{"compound": "Mg4Te3Se", "space_group": "Pmn21", "system": "(110) surface", "method": "r2SCAN meta-GGA", "E_surf [J m⁻²]": 0.38}
{"compound": "PtThSe₂", "space_group": "P3m1, No. 156", "method": "rev-vdW-DF2", "volume per atom [Å^3/atom]": 25.5}
{"compound": "Li2ZnSnS4", "space_group": "Pc", "method": "r2SCAN meta-GGA", "volume per atom [Å^3/atom]": 21.4}
{"compound": "CaAgF5", "space_group": "P-1", "method": "HSE06 hybrid DFT", "volume per atom [Å^3/atom]": 16.8}
{"compound": "V₃B₂", "space_group": "P4/mbm, No. 127", "method": "r2SCAN meta-GGA", "bulk modulus K [GPa]": 270}
{"compound": "CaGeN", "space_group": "P4/nmm", "method": "r2SCAN meta-GGA", "volume per atom [Å^3/atom]": 15.9}
{"compound": "BaV₄O₉", "space_group": "P4/n, No. 85", "lab value": "BaV4O9 (P2/c): volume = 11.67 Å³/atom (150 K, diffraction)", "method": "r²SCAN+U", "volume per atom [Å^3/atom]": 14.7}
{"compound": "GdYAl", "space_group": "Pnma", "method": "r2SCAN meta-GGA", "volumetric mass density [g/cm^3]": 5.61, "energy relative to the most stable decomposition products [meV/atom]": 11, "atomization energy per atom [eV/atom]": 4.24, "DOS(E_F) [per eV per atom]": 0.49}